Calculated properties

According to PBEsol, Be4OsGe (space group F-43m) has an atomic volume of 9.5 A^3/atom.

At the HSE06 level, Cs3Rb2CuSbAs (space group R3m, No. 160) shows an atomic volume of 40.4 A^3/atom.

At the HSE06+D3 level, Kr (space group P63/mmc, No. 194) (under an applied pressure of 4 GPa) shows an atomic volume of 33.5 A^3/atom.

At the PET-OMat-S (machine-learned potential) level, MnZnF4 (space group P-1) (remark: not the ground state) shows an atomic volume of 12.8 A^3/atom.

According to r2SCAN, Lu2ScNbO7 (space group Cmcm, No. 63) has an atomic volume of 12.3 A^3/atom.

According to r2SCAN, InAl5As5Sb (space group Cm, No. 8) has an atomic volume of 24.8 A^3/atom.

At the HSE06 level, HfRh4Ag2Si (space group P4/mmm, No. 123) shows an atomic volume of 14.9 A^3/atom.

According to optB88-vdW, valentinite (Sb2O3) has an atomic volume of 16.7 A^3/atom. Measurements on it find a volume of 16.56 Å³/atom (diffraction).

At the BEEF-vdW level, ScLuZr6 (space group P-6m2) shows an atomic volume of 24.0 A^3/atom.

According to PBEsol, RhHf (space group Pm-3m) has an atomic volume of 17.0 A^3/atom. Experimentally, it has a volume of 16.80 Å³/atom (diffraction).

At the OFR2 level, Rb2TeCl4Br2 (space group I4/mmm) shows an atomic volume of 30.4 A^3/atom.

According to HSE06+D3, Bi2OS2 (space group P4/nmm, No. 129) (under an applied pressure of 4 GPa) has an atomic volume of 20.4 A^3/atom.

According to LDA, In4NPSb2 (space group R3m) (+1.5% biaxial strain in the (0001) plane) has an atomic volume of 27.1 A^3/atom.

According to r2SCAN, RbLiCuP (space group P21/m, No. 11) has an atomic volume of 24.0 A^3/atom.

At the rVV10 level, C4H3Cl2NS (space group P21/c) (at 3 GPa) shows an atomic volume of 12.2 A^3/atom. Measurements on C4H3Cl2NS (P21/c) at ambient pressure find a volume of 15.05 Å³/atom (293 K, diffraction).

According to AM05, Mg2C3 (space group Pnnm) (at 12 GPa) has an atomic volume of 11.3 A^3/atom.